First-principles data

molybdenum monocarbide (P21/m, #11) by DFT-PBEsol -> mean atomic volume 11 Å³ per atom
Ni4ScSb (F-43m, #216) by PET-OMat-S (machine-learned potential) -> mean atomic volume 14 Å³ per atom
wurtzite HgSe (P63mc) by Stillinger-Weber (force field) -> mean atomic volume 28 Å³ per atom; vs experiment: HgSe (F-43m): volume = 28.15 Å³/atom (diffraction)
AlGaNAs (P2221, #17), (010) biaxial strain, ε = +2% by DFT-PBEsol -> mean atomic volume 16 Å³ per atom